First-principles data

We ran r2SCAN+rVV10 on KGaTe₂ (C2/c) and found that its crystallographic density Dx is 4.32 g cm⁻³, its signed distance to the hull of all other phases (positive above) is 15 meV/atom and its cohesive energy is 3.06 eV/atom.

When NH4Mo6S12·3NH3 (Pm) is calculated with r2SCAN+rVV10, the ΔHf is -0.67 eV/atom.

When a BaCuP(101̄2) slab (P6₃/mmc) is calculated with RPBE, the energy of nitrogen adsorption with the revised Perdew–Burke–Ernzerhof (RPBE) functional is 0.75 eV.

We ran HSE06+D3 on Mg₃CdTe₄ (P4̄3m) and found that its calculated direct band gap is 2.90 eV, its calculated band-gap energy (incl. SOC) is 2.61 eV, its crystallographic density Dx is 4.46 g cm⁻³ and its signed distance to the hull of all other phases (positive above) is 53 meV/atom. Measurements on Mg3CdTe4 (alloy, F-43m) find a band gap of 2.8 eV (film).